Computed values

scandium trialuminide (Pm-3m, #221), at the lattice parameters of ScPt3
functional: GGA-PBE
DOS near EF (about ±0.2 eV): 0.289 states/eV per atom
⟨vF⟩: 8.096 10⁵ m/s

elemental silver
functional: r²SCAN
DOS near EF (about ±0.2 eV): 0.257 states/eV per atom
⟨vF⟩: 14.73 10⁵ m/s
arithmetic mean of the Voigt and Reuss shear moduli: 29.55 GPa
polycrystalline Young's modulus (Hill): 80.94 GPa
elastic modulus C11: 124.2 GPa
elastic modulus C12: 92.91 GPa
measured: shear modulus 30.3 GPa (fcc), Young's modulus 82.7 GPa (293 K, isotropic aggregate), C11 119 GPa (single crystal), C12 93 GPa (cubic, single crystal, 298 K, adiabatic)

hcp titanium
functional: PW91
DOS near EF (about ±0.2 eV): 1.060 states/eV per atom
⟨vF⟩: 2.759 10⁵ m/s

In (I4/mmm), +1% biaxial strain in the (001) plane
functional: r²SCAN
DOS near EF (about ±0.2 eV): 0.440 states/eV per atom
⟨vF⟩: 15.65 10⁵ m/s
isotropically averaged Drude plasma energy: 10.83 eV
bare in-plane plasma frequency ωp,ab: 11.04 eV
unscreened plasma frequency along c: 10.39 eV
direction-averaged ρλ: 7.053 10⁻¹⁶ Ω m²
measured: unstrained In (I4/mmm): plasma energy 10.9 eV (unrestricted Drude plus two-Lorentz fit)

titanium monophosphide (P63/mmc, #194)
functional: r²SCAN
DOS near EF (about ±0.2 eV): 0.382 states/eV per atom

Ti3CdC (titanium cadmium carbide) (Pm-3m, #221), at the lattice parameters of Ti3AlC
functional: GGA-PBEsol
DOS near EF (about ±0.2 eV): 0.688 states/eV per atom

D022 titanium trialuminide
functional: GGA-PBEsol
DOS near EF (about ±0.2 eV): 0.430 states/eV per atom
⟨vF⟩: 4.643 10⁵ m/s
direction-averaged ρλ: 14.43 10⁻¹⁶ Ω m²
resistivity–mean free path product in the basal plane: 14.09 10⁻¹⁶ Ω m²

WSiC2 (P3m1, #156)
functional: r²SCAN
DOS near EF (about ±0.2 eV): 0.251 states/eV per atom
⟨vF⟩: 4.900 10⁵ m/s
isotropically averaged Drude plasma energy: 3.853 eV
bare in-plane plasma frequency ωp,ab: 3.838 eV
unscreened plasma frequency along c: 3.883 eV
direction-averaged ρλ: 17.47 10⁻¹⁶ Ω m²

Sc-Au compound ScAu4 (I4/m, #87)
functional: r²SCAN
DOS near EF (about ±0.2 eV): 0.266 states/eV per atom

palladium
functional: r²SCAN
DOS near EF (about ±0.2 eV): 2.044 states/eV per atom
⟨vF⟩: 2.925 10⁵ m/s
arithmetic mean of the Voigt and Reuss shear moduli: 39.93 GPa
polycrystalline Young's modulus (Hill): 111.7 GPa
elastic modulus C11: 212.2 GPa
elastic modulus C12: 171.2 GPa
measured: shear modulus 48 GPa (fcc, 293 K), Young's modulus 123 GPa (polycrystal, conventional grain size), C11 234.1 GPa (fcc, 0 K), C12 176.1 GPa (fcc, 0 K)

tetragonal yttrium dicarbide
functional: GGA-PBEsol
DOS near EF (about ±0.2 eV): 0.255 states/eV per atom
⟨vF⟩: 9.470 10⁵ m/s
isotropically averaged Drude plasma energy: 7.083 eV
bare in-plane plasma frequency ωp,ab: 6.616 eV
unscreened plasma frequency along c: 7.934 eV
direction-averaged ρλ: 10.10 10⁻¹⁶ Ω m²

C49 titanium disilicide (Cmcm, #63)
functional: LAK
DOS near EF (about ±0.2 eV): 0.239 states/eV per atom
structural energy difference relative to the Fddd form: -19.43 meV atom⁻¹

B1 cadmium(II) oxide
functional: GGA-PBEsol
DOS near EF (about ±0.2 eV): 0.043 states/eV per atom

Ag-Cu-In compound Ag2CuIn (I-4m2, #119)
functional: GGA-PBE
DOS near EF (about ±0.2 eV): 0.302 states/eV per atom

VTiC (vanadium titanium carbide) (R3m, #160), at the lattice parameters of ZrTiC
functional: GGA-PBEsol
DOS near EF (about ±0.2 eV): 1.091 states/eV per atom
⟨vF⟩: 2.285 10⁵ m/s
isotropically averaged Drude plasma energy: 3.741 eV
bare in-plane plasma frequency ωp,ab: 3.751 eV
unscreened plasma frequency along c: 3.720 eV
direction-averaged ρλ: 9.415 10⁻¹⁶ Ω m²

Nb-Mo compound Nb2Mo (P-3m1, #164)
functional: r²SCAN
DOS near EF (about ±0.2 eV): 0.872 states/eV per atom
⟨vF⟩: 5.602 10⁵ m/s
arithmetic mean of the Voigt and Reuss shear moduli: 54.61 GPa
polycrystalline Young's modulus (Hill): 150.2 GPa
elastic modulus C11: 282.4 GPa
elastic modulus C12: 161.2 GPa

scandium dihydride (Fm-3m, #225), at the lattice parameters of TiH2
functional: GGA-PBEsol
DOS near EF (about ±0.2 eV): 0.189 states/eV per atom
⟨vF⟩: 6.535 10⁵ m/s
isotropically averaged Drude plasma energy: 5.573 eV
direction-averaged ρλ: 10.54 10⁻¹⁶ Ω m²

rhombohedral antimony, at p = 2 GPa
functional: PBE+D3(BJ)
remark: doubtful
DOS near EF (about ±0.2 eV): 0.109 states/eV per atom

barium metal-I, at p = 4.5 GPa
functional: LDA
DOS near EF (about ±0.2 eV): 1.116 states/eV per atom
⟨vF⟩: 4.637 10⁵ m/s

Nb2TaCN2 (P3m1, #156)
functional: GGA-PBE
DOS near EF (about ±0.2 eV): 0.416 states/eV per atom

ZrTi3N2 (Amm2)
functional: PBE+SOC
DOS near EF (about ±0.2 eV): 0.492 states/eV per atom

NiAs-type SnCu, -1% uniaxial strain parallel to [0001]
functional: LDA
DOS near EF (about ±0.2 eV): 0.315 states/eV per atom
⟨vF⟩: 11.77 10⁵ m/s
strain energy: 0.948 meV atom⁻¹

NiAs-type nickel bismuthide
functional: GGA-PBEsol
DOS near EF (about ±0.2 eV): 0.636 states/eV per atom
⟨vF⟩: 6.206 10⁵ m/s
arithmetic mean of the Voigt and Reuss shear moduli: 44.16 GPa
polycrystalline Young's modulus (Hill): 116.3 GPa
elastic modulus C11: 154.6 GPa
elastic modulus C12: 76.77 GPa

TiPd2Sn (Fm-3m), on the lattice of TiNi2Sn
functional: r²SCAN+rVV10
DOS near EF (about ±0.2 eV): 0.519 states/eV per atom
⟨vF⟩: 3.916 10⁵ m/s